compound  space group  system  method  remark  result  experiment
LaAgC  C2/m  no spin  r2SCAN+rVV10  -  atomic volume 20.4 Å³ per atom  -
Rb2HfI6  P-3  -  rev-vdW-DF2  -  calculated density 4.95 g/cm³  -
AuTiS2  P-6m2  -  DFT-PBE  -  atomic volume 19.2 Å³ per atom  -
CuInSe2, doped with 10^18 cm⁻³ Cd, grown at 600 °C with anion share 1 and copper share 1  -  -  VASP (PBEsol with hybrid band edges)  a lower limit  decimal logarithm of the solubility in atoms per cubic centimetre 21.50  -
Al5As4P  Cmc21  Be_Al defect  the study of a defect (r2SCAN, against HSE06's band edges)  -  defect formation energy at mid-gap under the most favorable growth conditions -0.05 eV  -
LiBaSb  P63/mmc  -  r2SCAN+rVV10  -  formation energy from the elements -1.15 eV atom⁻¹  -
La2NiC2 (101) surface  I4/mmm  -  DFT-r2SCAN  -  surface energy σ 0.87 J/m^2  -
Ca2NdNbO6  R3  element: O, temperature: 1200, vacancies: 2  PET-OMat corrected by r2SCAN, by classical dynamics  -  log10 of the O tracer diffusion coefficient (or its upper bound) at 1200 K with 2% O vacancies, from MD with a DFT-corrected potential -6.37 cm²/s; log₁₀ σ_O (ionic, 1200 K, 2% of O sites vacant, value or upper limit) -1.22 log₁₀ of S/cm  -
NV⁻ in 3C-SiC at (−0.9, +1.7, 0)% strain  -  -  PBE spin-spin tensor  -  D 1610 MHz; ZFS parameter E 38.1 MHz  -
LuHSe  P4/nmm  -  r2SCAN+rVV10  -  magnetic moment 0.00 Bohr magnetons per atom  -
delafossite LaCuO2  -  -  DFT-PBEsol  -  calculated VBM–CBM gap 2.38 eV  -
Pd8P  Cmmm  (110) surface  DFT-r2SCAN  -  surface energy σ 1.61 J/m^2  -
BSe  P63mc  -  r2SCAN+rVV10  -  magnetic moment 0.00 Bohr magnetons per atom  -
Ni3S4 (0001) surface  P-3m1  nonmagnetic calculation  DFT-PBE  -  work function Φ 5.51 eV  -
Al22Ga9In5N36:C  -  -  HSE06 multiphonon capture (equal parabolas, linear coupling) plus radiative capture  -  log₁₀ Cp -10.8 cm³/s  -
Ni3P  Pm-3m  -  DFT-PBE  -  formation energy from the elements -0.25 eV atom⁻¹  Ni3P (I-4): formation enthalpy -200.2 kJ/mol (298 K, relative to white phosphorus)
Li2SeO4  I-42d  -  DFT-r2SCAN  -  EST(h⁺) 0.94 eV; energy of the self-trapped hole level above the valence band maximum 2.41 eV  -
MoS2:Nb (20% WS2, [Nb] = 10^20.26 cm⁻³, growth temperature 1100 °C, anion share 0.9)  -  -  VASP (PBEsol with hybrid band edges)  -  log10 hole carrier concentration (cm-3) 19.33; acceptor energy level 0.179 eV; decimal logarithm of the solubility in atoms per cubic centimetre 20.56; dopant supersaturation -0.372 eV  -
Re2Al2Si  I4mm  nonmagnetic calculation  DFT-r2SCAN  -  calculated density 11.00 g/cm³; cohesion energy 5.66 eV atom⁻¹; DOS at the Fermi level 0.874 per eV per atom  -
GdPtGe  Pnma  -  DFT-r2SCAN  -  calculated density 11.89 g/cm³; cohesion energy 5.70 eV atom⁻¹; DOS at the Fermi level 0.44 per eV per atom  -
La2NiGa3  P6/mmm  -  DFT-r2SCAN  -  atomic volume 22.9 Å³ per atom  -
PmPdAs  P63/mmc  -  DFT-r2SCAN  -  calculated density 8.57 g/cm³; signed distance to the hull of all other phases (positive above) -44 meV atom⁻¹; DOS at the Fermi level 0.28 per eV per atom  -
MgGa2Se4  P-3m1  -  HSE06+D3  -  calculated VBM–CBM gap 1.38 eV  MgGa2Se4 (defect chalcopyrite-like, tetragonal, I-4): band gap 2.96 eV (powder, 300 K, UV-Vis-NIR diffuse reflectance)
LiSi5BO12  Cc  -  DFT-r2SCAN  -  electronic dielectric permittivity εel (r2SCAN meta-GGA) 1.80  -